* Fe-Pd-Ni-Pt compound FePdNiPt in P4/mmm, +1.2% biaxial strain parallel to (001): DFT-PBEsol electronic DOS in a window of about ±0.2 eV centered on the Fermi energy 0.949 states/eV per atom, spin polarisation near the Fermi level -57.27 %, largest on-site spin moment 3.090 Bohr magnetons, strain energy E$_s$ 2.957 meV atom⁻¹, average in-plane stress (tensile positive) 3.000 GPa
* TiSn2S6, sheet, -1.5% biaxial strain in its plane: DFT-PBEsol strain energy E$_s$ 5.531 meV atom⁻¹, mean in-plane stress (σ$_{xx}$ + σ$_{yy}$)/2 (negative in compression) -1.441 N/m
* rocksalt SrS in Fm$\bar{3}$m, +1.2% biaxial strain parallel to (110): PBE+D3 strain energy E$_s$ 2.461 meV atom⁻¹, average in-plane stress (tensile positive) 1.169 GPa
* WHf3Se2Te6 in P3m1, on the lattice of WMo3Se2Te6: rev-vdW-DF2 avg. NN distance r$_{NN}$ 2.769 Å, average nearest-neighbor distance at the 6-coordinate Hf site 2.786 Å
* YInGa2O6 in R3, +3% biaxial strain in the (10-10) plane, other dimensions held: SevenNet-0 (machine-learned potential) strain energy E$_s$ 21.79 meV atom⁻¹, average in-plane stress (tensile positive) 9.001 GPa
* WSe$_3$ (tungsten selenide) in Pm$\bar{3}$m: DFT-PBEsol softest optical mode frequency at q = 0 (negative if unstable) -41.98 cm^-1
* MgZnTe$_2$ (magnesium zinc telluride) in Cm: MACE-MPA-0 (machine-learned potential) ΔE$_f$ -0.69 eV atom⁻¹
* AlBN$_2$ in P3m1, -1% biaxial strain parallel to (0001): PET-OMAD-S (machine-learned potential) softest optical mode frequency at q = 0 (negative if unstable) 152.2 cm^-1
* La$_4$As$_3$ (lanthanum arsenide) in I$\bar{4}$3d: vdW-DF-cx (remark: doubtful: it includes the strain energy of another functional's geometry) ΔE$_f$ -1.37 eV atom⁻¹
* CrVBi2 in P-3m1: DFT-PBE (remark: doubtful: it includes the strain energy of another functional's geometry) ΔE$_f$ 0.39 eV atom⁻¹
* WMoO6, sheet, -2% uniaxial strain in its plane, at right angles to a shortest lattice vector: HSE06@PBE (remark: doubtful) ionization energy 9.77 eV
* Rb$_2$PbSnBr$_6$ (rubidium lead tin bromide) in P4/mmm, fixed Rb$_2$PbSnI$_6$ cell: HSE06@PBE calculated bandgap 2.31 eV
* ZrVSi$_2$ (zirconium vanadium silicide) in R$\bar{3}$m, fixed ZrTaSi$_2$ cell: DFT-PBE electronic DOS in a window of about ±0.2 eV centered on the Fermi energy 0.780 states/eV per atom, average Fermi velocity 2.777 10⁵ m/s, Drude plasma energy ħω_p averaged over directions 3.171 eV, ab-plane unscreened plasma frequency 3.023 eV, ħω_p,c 3.448 eV, product of resistivity and electron mean free path, averaged over directions 15.50 10⁻¹⁶ Ω m²
* ErMn$_2$AlAs (erbium manganese aluminum arsenide) in I4mm: SevenNet-0 (machine-learned potential) (remark: without LO-TO splitting) ω$_{max}$(Γ) 340 cm^-1
* Na$_2$CdSe$_2$O$_6$ in R$\bar{3}$m: MACE-MPA-0 (machine-learned potential) V/N 15.5 A^3/atom
* InAu$_7$O$_4$ (indium gold oxide) in C2/m, +1% biaxial strain parallel to (100): DFT-PBE (remark: doubtful) harmonic average of the effective mass of holes over crystal directions 1.150 m_0
* Ca$_3$GeO in Pm$\bar{3}$m, fixed Ca$_3$PbO cell: MACE-MPA-0 (machine-learned potential) arithmetic mean of the Voigt and Reuss shear moduli 37.64 GPa, VRH Young's modulus 88.93 GPa, C11 87.31 GPa, C12 26.13 GPa, C44 43.23 GPa
* Ga$_2$Al$_2$SbAs$_3$ in Fmm2, under an applied pressure of 1 GPa: DFT-PBEsol length of lattice vector a 8.154 Å, unit cell dimension b 8.153 Å, c-axis lattice parameter 11.50 Å, density 4.691 g/cm³, avg. NN distance r$_{NN}$ 2.468 Å, shortest Al–X distance (X in the first shell) 2.444 Å
* Fe-Pt-Ni compound Fe$_2$PtNi in Cmmm: MACE-MPA-0 (machine-learned potential) arithmetic mean of the Voigt and Reuss shear moduli 84.56 GPa, VRH Young's modulus 221.7 GPa, Poisson's ratio (Voigt–Reuss–Hill average) 0.311, speed of sound (longitudinal, polycrystalline) 5.120 km s⁻¹, transverse sound velocity v$_t$ of the polycrystalline aggregate 2.682 km s⁻¹, Debye characteristic temperature from elastic data 380.8 K
* Au-Ni-Sn compound AuNiSn$_2$ in P3m1: SevenNet-l3i5 (machine-learned potential) V/N 20.3 A^3/atom
* GeSi2 in Imma: GFN1-xTB (tight binding) V/N 22.7 A^3/atom
* VTe$_2$ (vanadium telluride), ultrathin sheet: CHGNet 0.3.0 (machine-learned potential) softest optical mode frequency at q = 0 (negative if unstable) 65.01 cm^-1
* Sn3Si7 in R3m: DFT (r2SCAN) (remark: doubtful) average electron effective mass 0.26 m_0
* In$_2$SeS in P6$_3$mc: PET-OMat-S+D3(BJ) (machine-learned potential) softest optical mode frequency at q = 0 (negative if unstable) 18.59 cm^-1
* Hf-Zn compound Hf$_2$Zn in I4/mmm: DFT-PBEsol electronic DOS in a window of about ±0.2 eV centered on the Fermi energy 0.747 states/eV per atom, average Fermi velocity 3.910 10⁵ m/s
* Ga2AlAs3 in Imm2, +1.6% uniaxial strain along [010], other dimensions held: GLLB-SC harmonic average of the effective mass of holes over crystal directions 0.142 m_0
* HfZrO$_4$ (hafnium zirconium oxide) in Cmmm, +1.6% uniaxial strain parallel to [001]: GLLB-SC calculated bandgap 6.80 eV
* WSTe, ultrathin sheet: DFT-PBE (remark: doubtful) ionization energy 5.47 eV
* LuScSi$_2$O$_7$ in C2, +1.5% biaxial strain parallel to (001): vdW-DF-cx average electron effective mass 2.16 m_0
* AlH3 in Pnnm, -1.5% biaxial strain in the (010) plane: HSE06@PBE calculated bandgap 4.36 eV [lab value: unstrained AlH3 (R-3c): optical gap 3.72 eV (powder, UV-vis diffuse reflectance absorption edge)]
* CdHgSTe in Pmm2, (001) plane strained biaxially by +1%, remaining dimensions unchanged: DFT-PBE avg. NN distance r$_{NN}$ 2.719 Å, shortest S–X distance (X in the first shell) 2.620 Å, maximum distance from S to its first-shell neighbors 2.670 Å
* ZrTa$_2$C$_3$ (zirconium tantalum carbide) in C2/c: vdW-DF-cx ΔE$_f$ -0.87 eV atom⁻¹